First-principles data

| Crystal | Symmetry | Case | observed | Functional | Remark | Result |
|---|---|---|---|---|---|---|
| Ru3Co2Rh3 | Pmm2 | +1.5% shear strain between [010] and [001] | - | PET-OMat-S (machine-learned potential) | - | energy relative to the unstrained cell 0.921 meV/atom; shear stress 1.484 GPa |
| Sc5Co4Sb | P4/mmm | - | - | DFT-PBEsol | - | magnetic moment 0.04 μB/atom |
| C₂₄H₁₅F₆O₈PSe₈ | P1̄ | - | - | SevenNet-l3i5+D3(BJ) (machine-learned potential) | - | lowest optical phonon at the zone centre (negative if imaginary) -812.0 cm⁻¹ |
| Tl₂MnSnTe₄ (thallium manganese tin telluride) | I4̄2m | under biaxial strain of -1% in the (001) plane | unstrained Tl2MnSnTe4 (I-42m): volume = 31.72 Å³/atom (175 K, diffraction) | DFT-r2SCAN | - | volume 32.8 Å³/atom |
| Cs3AlF6 | Fm-3m | - | - | DFT-HSE06 | - | formation energy -3.26 eV/atom |
| Mo2NbSnS8 | Amm2 | - | - | HISS | - | calculated band gap 0.00 eV |
| Cr2Cu3Ge | P63/mmc | - | - | DFT-r2SCAN | not the ground state | volume 13.7 Å³/atom |
| TiMoTaC₃ (titanium molybdenum tantalum carbide) | C2/m | - | - | MS-PBEl | - | reflectance at 589 nm 41.63 %; refractive index at 589 nm 2.619; extinction coefficient at 589 nm 2.203; refractive index at 193 nm 2.006; extinction coefficient at 193 nm 2.457 |
| Y2CrRu2 | Immm | - | - | r2SCAN+rVV10 | - | density of states within about 0.2 eV of the Fermi level 0.819 states/eV per atom |
| WV2O6 | P42/mnm | +1.5% uniaxial strain along [100] | unstrained WV2O6 (P42/mnm): volume = 10.55 Å³/atom (diffraction) | DFT-PBEsol | - | volume 10.2 Å³/atom |
| LiCuZnHfS₄ | P222 | -2% strain applied along the [010] axis | - | DFT-PBEsol | doubtful | hole mass (harmonic mean over directions) 1.422 m_e |
| TiVRh intermetallic | P2/c | external pressure of 20 GPa | - | DFT-HSE06 | - | density of states within about 0.4 eV of the Fermi level 0.595 states/eV per atom |
| Mg₂SiGeO₆ | C2/m | - | - | DFT-HSE06 | - | mean distance from the Si site to its 6 nearest neighbours 1.810 Å |
| Ta₇Pt intermetallic | I4/mmm | - | - | MACE-MPA-0 (machine-learned potential) | - | shear modulus (Hill average) 64.33 GPa; Young's modulus (Hill average) 177.3 GPa; elastic constant C11 342.4 GPa; elastic constant C12 183.9 GPa; elastic constant C13 209.4 GPa; elastic constant C33 290.8 GPa |
| SrMnHgGa₂ intermetallic | P4/mmm | - | - | DFT-r2SCAN | - | reflectance at 589 nm 48.15 %; refractive index at 589 nm 2.974; extinction coefficient at 589 nm 2.674; refractive index at 193 nm 0.925; extinction coefficient at 193 nm 1.815 |
| TaNbPd₃ intermetallic | P4mm | - | - | vdW-DF-C09 | doubtful: it includes the strain energy of another functional's geometry | formation energy -0.37 eV/atom |
| AgSbGa₂S₅ | - | two-dimensional crystal, isotropic in-plane strain of +2% | - | DFT-r2SCAN | - | mean in-plane stress, positive in tension 2.409 N/m |
| LiSeAsTe | Cm | - | - | DFT-r2SCAN | - | density 4.883 g/cm³; mean distance to the nearest neighbour 2.531 Å; lattice constant a 5.762 Å; lattice constant b 5.627 Å; lattice constant c 6.072 Å; β of the conventional cell 94.89 ° |
| Pb2Sn2HgS5 | Cm | +0.5% biaxial strain in the (001) plane | - | DFT-r2SCAN | - | energy relative to the unstrained cell 0.183 meV/atom; mean in-plane stress, positive in tension 0.278 GPa |
| ScPtCuIn intermetallic | F4̄3m | - | - | PET-OMat-S (machine-learned potential) | - | lowest optical phonon at the zone centre (negative if imaginary) 68.94 cm⁻¹ |
| CsNbS₂ (cesium niobium sulfide) | P6̄m2 | - | - | DFT-r2SCAN | doubtful | electron effective mass 0.74 m_e |
| CdMnSe₂ (cadmium manganese selenide) | R3m | - | - | PBEsol+U | not the ground state | largest spin moment on one atom 4.398 μB |
| Bi₂SO₅ | P1 | external pressure of 5 GPa | - | DFT-HSE06 | - | volume 13.4 Å³/atom |
| PbGeSeO₆ | P312 | - | - | MS2 | - | calculated smallest direct gap 2.368 eV |